Formula, Space group, System, Theory, Remark, Result, measured
cation-ordered wurtzite WZn3N4, -, -, r2SCAN, -, highest hole effective mass in any crystal direction 1.75 m0; energy separation to the next band at the valence band maximum 0.51 eV; minimum energy spacing between the highest and second-highest valence bands near the band edge 0.42 eV; energy separation between the VBM and the opposite-spin valence band edge 0.00 eV, -
SrNiSn, P21/c, -, r2SCAN, -, rms electron velocity at the Fermi level 3.80 10⁵ m/s, -
tetragonal Au3Ta, I4/mmm, -, r2SCAN, -, density ρ 18.58 g/cc; formation energy with respect to competing phases 102 meV/atom; cohesion energy 4.53 eV per atom; Fermi-level density of states 0.35 per eV per atom, -
Ba5Bi2O2, P4/mmm, -, r2SCAN+rVV10, -, bulk modulus 40 GPa, -
orthorhombic TlEr, Cmcm, -, r2SCAN, -, clean-limit coherence length (r2SCAN) 1748 nm; intrinsic London penetration depth calculated with r²SCAN 63 nm; r2SCAN-calculated λ × mean-squared phonon energy 40 meV²; ω_log (r2SCAN) 8.1 meV, -
chalcopyrite CuGaTe2, I-42d, temperature: 300, r2SCAN+rVV10, -, "lattice thermal conductivity along the c axis at 300 K (BTE, r2SCAN) 13.17 W m-1 K-1", "thermal conductivity 5.5 W/(m K) (polycrystal, 97% dense, 300 K, absolute steady-state method)"
anti-rutile Ti2N, -, -, "r2SCAN+DMFT at 600 K with no U on the anions, paramagnetic, from the conductivity under 0.5 eV", -, effective plasma frequency ωp from the DMFT optical spectral weight below 0.5 eV 4.01 eV, -
orthorhombic MoYB4, Pbam, -, r2SCAN+rVV10, -, mean atomic volume 10.5 Å^3/atom, volume 10.51 Å³/atom (diffraction)
monoclinic AcSiSe3, P2_1/c, -, r2SCAN+D4, without LO-TO splitting, ω_max(Γ) 546 cm-1, -
monoclinic ordered Mg0.125Zn0.875O, Cm, -, r2SCAN, -, G 43 GPa; Young modulus 117 GPa, -
Mg2GeSiN4, Pmn21, -, "Meep, on r2SCAN with the gap of HSE06", -, 193 nm extinction ratio as a wire-grid polarizer 10.4 dB; WGP transmittance at 193 nm 46 %, -
cubic La2O3, -, -, HSE06, -, calculated E_gap 4.95 eV, "La2O3 (C-form, Ia-3): optical gap 5.6 eV (film, onset of strong absorption, UV absorption edge)"